Q: What does DFT-PBE give for ilmenite-type ZnGeO3 (R-3) (-2% uniaxial strain along [1-100])?
A: The conduction-band effective mass is 0.22 m_0.

Q: What does DFT-PBE give for TbV₄Fe₈ (No. 139)?
A: The a-axis length is 8.472 Å and the lattice parameter c is 4.713 Å.

Task: estimate the revPBE result for Cr₂PBi (No. 187).
Answer: magnetization M 1.50 μB/atom

Task: estimate the WC result for InGaSb2 (P3m1) (remark: doubtful).
Answer: G_VRH 22.31 GPa, Young's modulus (Voigt–Reuss–Hill average) 57.53 GPa, single-crystal elastic constant C11 75.46 GPa, single-crystal elastic constant C12 33.44 GPa, single-crystal elastic constant C13 24.37 GPa and single-crystal elastic constant C33 94.91 GPa

Task: estimate the DFT-PBEsol result for Ga₄P₂AsSb (No. 8).
Answer: min. optical phonon freq. at Γ (imag. as negative) 49.89 cm-1

Task: estimate the DFT-PBEsol result for Ti₃NiSi₄ (No. 6) (P = 7.5 GPa).
Answer: atomic volume 13.1 Å³/atom

Q: What does DFT-PBEsol give for Cs2LiGaCl6 (P4/mmm)?
A: The atomic volume is 25.9 Å³/atom.

Q: What does MACE-MPA-0 (machine-learned potential) give for Hf3Nb5N8 (Fmm2) (-1.5% biaxial strain in the (001) plane)?
A: The atomic volume is 10.9 Å³/atom.

Q: What does GFN1-xTB (tight binding) give for Ge₃Sn (No. 164)?
A: The atomic volume is 26.3 Å³/atom.

Task: estimate the GLLB-SC result for GeSi₂O₆ (No. 21) (under uniaxial strain of -0.5% in the [100] direction) (remark: doubtful).
Answer: hole effective mass (harmonic mean over directions) 3.585 m_0

Task: estimate the DFT-PBE result for InGa₃Sb₄ (No. 160).
Answer: atomic volume 32.0 Å³/atom

Q: What does DFT-PBEsol give for Ru₃Ni (No. 47) (under biaxial strain of -1% in the (001) plane)?
A: The density of states within about 0.2 eV of the Fermi energy is 1.210 states/eV per atom, the ⟨vF⟩ is 3.786 10⁵ m/s, the E_strain is 5.468 meV atom⁻¹ and the mean in-plane stress (negative in compression) is -6.414 GPa.

Q: What does r²SCAN+rVV10 give for SnCdO2 (P4mm)?
A: The calculated minimum direct band gap is 1.185 eV.

Task: estimate the revPBE result for Zn₂SSe (No. 38).
Answer: calculated band gap 0.15 eV

Task: estimate the DFT-PBEsol result for fcc elemental lithium.
Answer: a-axis length 4.322 Å, crystal density 0.571 g/cm^3, mean NN distance 3.056 Å, d_min(Li–first shell) 3.056 Å and d_max from Li to its first coordination shell 3.056 Å
Experimentally, it has a = 4.41 Å (A1, produced by deformation at low temperature) and a density of 0.5445 g/cm³ (ccp, 78 K).

Task: estimate the PET-OMat-S (machine-learned potential) result for Mo6PbS8 (R-3).
Answer: formation energy per atom -0.70 eV per atom

Task: estimate the DFT-PBEsol result for Zn₄S₃Se (No. 156) (under uniaxial strain of +1% in the [112̄0] direction).
Answer: hole effective mass (harmonic mean over directions) 0.367 m_0, E_strain 0.487 meV atom⁻¹ and uniaxial tensile stress (negative in compression) 0.869 GPa

Task: estimate the DFT-PBEsol result for Mg₃CdF₈ (No. 65) (under uniaxial strain of +1.5% in the [100] direction) (remark: doubtful).
Answer: hole effective mass (harmonic mean over directions) 1.568 m_0

Task: estimate the TPSS result for BaSrHfTiO₆ (No. 47).
Answer: calculated band gap 2.39 eV

Q: What does DFT (LDA) give for Cs₃TaO₈ (No. 121) (under biaxial strain of +1.5% in the (110) plane)?
A: The E_strain is 0.845 meV atom⁻¹ and the mean in-plane stress (negative in compression) is 0.740 GPa.

Q: What does PBE+rVV10L give for Cd₂SSe (No. 59) (P = 1.5 GPa) (remark: doubtful)?
A: The density of states within about 0.2 eV of the Fermi energy is 0.094 states/eV per atom.

Q: What does MACE-MPA-0 (machine-learned potential) give for Li₂MgSi₂O₆ (No. 148)?
A: The min. optical phonon freq. at Γ (imag. as negative) is 85.91 cm-1.

Q: What does MACE-MPA-0 (machine-learned potential) give for Sn₅Si₉ (No. 44)?
A: The formation energy per atom is 0.12 eV per atom.

Task: estimate the vdW-DF-C09 result for rubidium hexafluoridobromate(V) (RbBrF₆) (No. 148).
Answer: calculated band gap 3.67 eV

Q: What does SevenNet-0 (machine-learned potential) give for Mg2CdZnO4 (P4/mmm)?
A: The formation energy per atom is -1.86 eV per atom.

Q: What does LDA (VWN) give for B1 aluminium nitride (P = 10 GPa) (remark: doubtful: it includes the strain energy of another functional's geometry)?
A: The relative enthalpy (H − H_wurtzite) is -30.90 meV atom⁻¹.

Task: estimate the GFN1-xTB (tight binding) result for Ge5C3 (P3m1).
Answer: atomic volume 16.0 Å³/atom

Task: estimate the rev-vdW-DF2 result for NaAl₂As₂ (No. 166) (remark: without LO-TO splitting).
Answer: top zone-centre optical mode 324 cm-1

Q: What does PBEsol+D3 give for orthorhombic silicon(IV) sulfide?
A: The formation energy per atom is -0.83 eV per atom.
Experiment gives it a formation enthalpy of -250 kJ/mol (298 K, thermochemical tables).

Task: estimate the rVV10 result for MnTaSe₂Te₂ (No. 187) (remark: not the ground state).
Answer: formation energy per atom -0.39 eV per atom

Q: What does PBE+D3 give for Zn5C2Te (P-62m) (-1% biaxial strain in the (0001) plane)?
A: The E_strain is 1.810 meV atom⁻¹ and the mean in-plane stress (negative in compression) is -1.752 GPa.

Task: estimate the SCAN result for Ga₅AlN₃Sb₃ (No. 6).
Answer: density of states within about 0.4 eV of the Fermi energy 0.124 states/eV per atom